Simulation summary

Q: What does PBEsol give for monoclinic Ge$_{3}$PbC$_{4}$ [No. 6]?
A: The Pb-site bond distance averaged over the first neighbor shell is 2.855 angstrom.

Task: estimate the PBEsol result for ScNiF6 [R-3] (at 6 GPa) (remark: doubtful).
Answer: volume 11 Å³/atom

Task: estimate the PET-OMat-S (machine-learned potential) result for Ti2NiPd2 [Cm].
Answer: speed of sound (shear waves, polycrystal) 2.192 km s⁻¹ and θ$_{D}$ from the mean sound velocity 300.8 K

Task: estimate the r2SCAN result for tetragonal CsCaBr$_{3}$ [No. 127].
Answer: volume 37 Å³/atom

Q: What does PBEsol give for Sb3AlAs4 [P3m1]?
A: The formation enthalpy is 0.1 eV per atom.

Task: estimate the HISS result for Al2GaB2P5 [Cm].
Answer: theoretical E$_{gap}$ 1.5 eV

In the lab, unstrained Cd5SeTe4 (alloy, F-43m) shows a band gap of 1.43 eV (photoluminescence).
Task: estimate the HSE06 result for rhombohedral Cd$_{5}$SeTe$_{4}$ [No. 160] (-3% biaxial strain in the (0001) plane, other dimensions held).
Answer: theoretical E$_{gap}$ 1.3 eV

Task: estimate the r2SCAN result for In3GaN3Sb [Cm].
Answer: ρ$_{calc}$ 6.101 g cm⁻³, average nearest-neighbor distance 2.144 angstrom, cell parameter a 13.39 angstrom, b-axis lattice constant 3.400 angstrom, unit-cell parameter c 7.188 angstrom and β (conventional cell) 106.0 deg